{"compound": "C2H8N2", "space_group": "P2_1/c", "system": "external pressure of 4 GPa", "lab value": "C2H8N2 (P21/c) at ambient pressure: volume = 6.74 Å³/atom (296 K, diffraction)", "method": "PET-OMAD-S+D3(BJ) (machine-learned potential)", "volume [Å³/atom]": 5.5}
{"compound": "FeGe2", "space_group": "I4/mcm", "system": "+3% uniaxial strain along [100]", "method": "r2SCAN meta-GGA", "volume [Å³/atom]": 14.7}